{"compound": "YNi3B", "space_group": "Imma", "method": "r²SCAN", "atomic volume [Å³ per atom]": 13.5}
{"compound": "C2NS2Cl3", "space_group": "P-1", "method": "r2SCAN+D4", "atomic volume [Å³ per atom]": 20.8, "observed": "C2NS2Cl3 (P212121): volume 20.87 Å³/atom (193 K, diffraction)"}
{"compound": "monoclinic palladous chloride", "space_group": "C2/m, #12", "method": "r2SCAN+rVV10", "atomic volume [Å³ per atom]": 22.6, "observed": "PdCl2 (Pnnm): volume 23.33 Å³/atom (diffraction)"}
{"compound": "BaHgO2", "space_group": "P6322", "method": "r2SCANh", "atomic volume [Å³ per atom]": 21.1, "observed": "volume 20.59 Å³/atom (diffraction)"}
{"compound": "PbSnS2", "space_group": "R-3m", "method": "HSEsol", "atomic volume [Å³ per atom]": 24.6}
{"compound": "monoclinic Sc4B5C11", "space_group": "Pm, #6", "method": "PBE", "atomic volume [Å³ per atom]": 9.0}
{"compound": "orthorhombic rubidium silicate", "space_group": "Cmcm, #63", "method": "HSE06", "atomic volume [Å³ per atom]": 18.6, "observed": "Rb2SiO3 (P21/c): volume 19.01 Å³/atom (diffraction)"}
{"compound": "tetragonal Pt5FeMn4", "space_group": "P4/m, #83", "method": "r²SCAN", "atomic volume [Å³ per atom]": 14.6}
{"compound": "cubic InRu2U", "space_group": "Pa-3, #205", "method": "PBE", "atomic volume [Å³ per atom]": 19.8}
{"compound": "tetragonal SnHgAg2S4", "space_group": "I-4, #82", "method": "PBE", "atomic volume [Å³ per atom]": 25.4}
{"compound": "cubic Mn4LaAs12", "space_group": "Im-3, #204", "method": "r²SCAN", "atomic volume [Å³ per atom]": 19.2}
{"compound": "orthorhombic FeMnKSe2", "space_group": "Pmn21, #31", "method": "r²SCAN", "atomic volume [Å³ per atom]": 22.7}